Within DFT-PBE, cubic perovskite strontium titanate (under biaxial strain of -4.5% in the (111) plane, other dimensions fixed) is found to have a hole mass (harmonic mean over directions) of 1.095 m_e, an energy relative to the unstrained cell of 71.99 meV/atom and a mean in-plane stress, positive in tension of -23.10 GPa. Within DFT-PBEsol, Tl3ZnCl5 (space group I4/mcm) (remark: doubtful) is found to have a hole mass (harmonic mean over directions) of 1.220 m_e. Within DFT (r2SCAN), wurtzite SiGe (space group P63mc) is found to have a volume of 21.3 Å³/atom. Within PET-OMAD-S (machine-learned potential), Al3GaSb2As2 (space group Fmm2) is found to have a bulk modulus of 57 GPa. In the lab, CdCl2 (R-3m) shows a volume of 24.94 Å³/atom (diffraction). Within PBEsol+D3(BJ), CdCl2 (space group R-3m) is found to have a volume of 23.2 Å³/atom. orthorhombic HfNiSi2 (space group Pmn2_1, orthorhombic) (+1.5% isotropic strain within the (001) plane) was studied in DFT (r2SCAN), where its density of states within about 0.2 eV of the Fermi level equals 0.273 states/eV per atom. Fe3Ni5Pt8 (space group Amm2) was studied in DFT (r2SCAN), where its density of states within about 0.4 eV of the Fermi level equals 0.864 states/eV per atom, its spin polarisation near the Fermi level equals -57.53 % and its largest spin moment on one atom equals 3.326 μB. In experiments on C (cubic, Fd-3m), the bulk modulus is 442 GPa (298 K). 3R graphite (carbon) (initially R-3m, polymorph 1) was studied in rev-vdW-DF2, where its bulk modulus equals 160 GPa. hexagonal NbW2C3 (space group P-6m2, hexagonal) (P3m1 configuration, 33% heteroatomic pairs) was studied in DFT-PBEsol, where its volume equals 12.2 Å³/atom. Within DFT-PBE, monoclinic HfNb5N6 (space group C2/m, monoclinic) (+1.5% [100] uniaxial strain) is found to have a lattice constant a of 16.48 Å, a lattice constant b of 3.099 Å, a lattice constant c of 5.485 Å, a density of 9.099 g/cm³, a mean distance to the nearest neighbour of 2.200 Å and a shortest distance from Hf to its first shell of neighbours of 2.168 Å. tetragonal As2O2BrI (space group P4mm, tetragonal) was studied in PBE+D3 (remark: without LO-TO splitting), where its top optical phonon equals 459 cm-1. orthorhombic ordered TiSi0.875Ge0.125 (space group Fmmm, orthorhombic) was studied in DFT-PBE, where its density of states within about 0.4 eV of the Fermi level equals 0.596 states/eV per atom. orthorhombic B4NP3 (space group Pmm2, orthorhombic) was studied in DFT-PBE, where its lowest optical phonon at the zone centre (negative if imaginary) equals 265.2 cm⁻¹. trigonal Ga2AlP2As (space group P3m1, trigonal) was studied in PBE0@PBE, where its calculated band gap equals 2.50 eV. orthorhombic GaNbO2Se2 (space group Cmmm, orthorhombic) was studied in CHGNet 0.3.0 (machine-learned potential) (remark: without LO-TO splitting), where its top optical phonon equals 497 cm-1. B27 titanium monosilicide (+2% strain along [001], no Poisson relaxation) was studied in LDA (VWN), where its density of states within about 0.2 eV of the Fermi level equals 0.341 states/eV per atom.